Calculated properties

PBE gives SnGe3 (P3m1) a volume of 27 Å³ per atom. PBEsol predicts that BaSn (Cmcm) has a volume of 39 Å³ per atom. In the lab, it shows a volume of 38.53 Å³/atom (diffraction). MACE-MPA-0 (machine-learned potential) gives Y4Sc2AlInN8 (P1) a volume of 13 Å³ per atom. PBEsol predicts that Fe4SbAs (P4mm) has a volume of 14 Å³ per atom. PBE predicts that KBiS2 (potassium bismuth sulfide) (P4/mmm) has a volume of 27 Å³ per atom. Experimentally, KBiS2 (R-3m) has a volume of 27.18 Å³/atom (293 K, diffraction). Vashishta (force field) gives InP (indium phosphide) a volume of 25 Å³ per atom. When it is measured, the volume is 25.41 Å³/atom (diffraction). MACE-MPA-0 (machine-learned potential) predicts that Au3AgIn (P3m1) has a volume of 21 Å³ per atom. PET-OMAD-S (machine-learned potential) predicts that monoclinic Ga2S3 (Cc) has a volume of 21 Å³ per atom. Experiment gives it a volume of 21.34 Å³/atom (294 K, diffraction). PBE gives ordered Sr0.5Ca0.5Br2 (R-3m) a volume of 33 Å³ per atom. PET-OMAD-S+D3(BJ) (machine-learned potential) predicts that Sn2HfS5Se (Cm) has a volume of 21 Å³ per atom. rigid-ion Morse (force field) gives ordered Mg0.5Zn0.5O (P3m1) a volume of 12 Å³ per atom. r2SCAN predicts that Rb4F2BrCl (P4/m) has a volume of 29 Å³ per atom. AM05 gives Rb2N2O3S3 (Pm) a volume of 23 Å³ per atom. MACE-MPA-0 (machine-learned potential) predicts that Ge3CSi4O16 (C2) has a volume of 14 Å³ per atom. r2SCAN predicts that Y3Na3Se5S (Cm) has a volume of 25 Å³ per atom. PBE gives GaAl2P2As (P3m1) a volume of 22 Å³ per atom. r2SCAN predicts that TeSe (P4/mmm) has a volume of 27 Å³ per atom. PBE+D3(BJ) gives 2H-CdI2 (P-3m1) a volume of 35 Å³ per atom. Experiment gives CdI2 (P3m1) a volume of 35.48 Å³/atom (diffraction). GFN1-xTB (tight binding) predicts that In6PAs5 (Pm) has a volume of 28 Å³ per atom. PBEsol gives NbTiC2 (P4/mmm) a volume of 10 Å³ per atom. PBE+D3(BJ) predicts that NbInP2Br2 (Pm) has a volume of 25 Å³ per atom. PET-OMat-S (machine-learned potential) gives Zr2Zn (I4/mmm) a volume of 21 Å³ per atom. r2SCAN gives SnSi4GeN8 (Pm) a volume of 12 Å³ per atom. SevenNet-l3i5 (machine-learned potential) predicts that ordered Cd0.75Hg0.25Te0.25S0.75 (Cm) has a volume of 29 Å³ per atom.